{"formula": "ordered ZnSe0.5S0.5", "sg": "P-4m2", "xc": "rev-vdW-DF2", "elastic tensor component C33 [GPa]": 88.02, "elastic tensor component C44 [GPa]": 39.42, "Hill-averaged Poisson ratio": 0.308, "vL (polycrystal) [km/s]": 4.729, "aggregate shear-wave velocity VS [km/s]": 2.491, "elastic Debye temperature θD [K]": 297.3}
{"formula": "rock-salt ZrN", "sg": "Fm-3m", "case": "+1.5% biaxial strain in the (001) plane, other dimensions held", "xc": "PET-MAD-S 1.6 (machine-learned potential)", "total energy per atom referenced to zero strain [meV/atom]": 9.012, "mean in-plane normal stress in the tension-positive convention [GPa]": 7.605}
{"formula": "Sr2TiMnO6", "sg": "P4/mmm", "xc": "LAK", "remark": "not the ground state; doubtful: it includes the strain energy of another functional's geometry", "formation enthalpy [eV atom⁻¹]": -3.05}
{"formula": "Cu2ScAlO4", "sg": "P-6m2", "case": "+3% biaxial strain in the (11-20) plane", "xc": "PBEsol", "out-of-plane strain ε⊥ for the (11-20) orientation [%]": -2.117}
{"formula": "CaF2", "sg": "Fm-3m", "case": "+1.5% uniaxial strain along [110], other dimensions held", "xc": "PBE0@PBE", "theoretical lowest direct band-gap energy E_dir [eV]": 10.38, "expt.": "unstrained CaF2 (Fm-3m): smallest direct gap = 12.1 eV (far-UV reflectance)"}
{"formula": "GeSi2O6", "sg": "C2", "xc": "LDA", "electron band mass [m_0]": 0.53}
{"formula": "cubic In2Ge2O7", "case": "+1.2% (001) biaxial strain", "xc": "r2SCAN", "total energy per atom referenced to zero strain [meV/atom]": 3.900, "mean in-plane normal stress in the tension-positive convention [GPa]": 5.310}
{"formula": "Lu3NbO7", "sg": "Cmcm", "xc": "revTPSS", "harmonic mean of the directional hole effective masses [m_0]": 2.126}
{"formula": "TaMo3Te8", "case": "2D slab", "xc": "PBEsol", "workfunction [eV]": 4.97}
{"formula": "PbBr2", "sg": "P-3m1", "xc": "rVV10", "mean atomic volume [Å³ per atom]": 35.4, "expt.": "PbBr2 (Pnma): volume = 30.34 Å³/atom (diffraction)"}
{"formula": "Sn8S2Se3Te3", "sg": "Pmm2", "xc": "PBE", "distance from tellurium to the furthest atom in its first coordination sphere [Å]": 3.352}
{"formula": "SnSi5", "sg": "Imm2", "case": "at 1.5 GPa", "xc": "GFN1-xTB (tight binding)", "mean atomic volume [Å³ per atom]": 22.9}
{"formula": "InGaPAs", "sg": "P3m1", "case": "-2% [0001] uniaxial strain", "xc": "GW (G0W0 from PBE)", "theoretical lowest direct band-gap energy E_dir [eV]": 0.591}
{"formula": "Ba2ScTaO6", "sg": "Pmm2", "case": "-3% [100] uniaxial strain", "xc": "PBEsol", "mean atomic volume [Å³ per atom]": 13.6}
{"formula": "SnGeSi2O8", "sg": "Cmm2", "xc": "rigid-ion Morse (force field)", "remark": "without LO-TO splitting", "maximum zone-center phonon frequency (no LO-TO splitting) [cm^-1]": 985}
{"formula": "CrFeAlSb", "sg": "P21", "xc": "PBE", "a-axis length [Å]": 4.917, "unit-cell parameter b [Å]": 5.055, "c-axis lattice parameter [Å]": 4.946, "crystal density [g cm⁻³]": 6.933, "mean NN distance [Å]": 2.544, "cell angle beta (conventional cell) [°]": 90.37}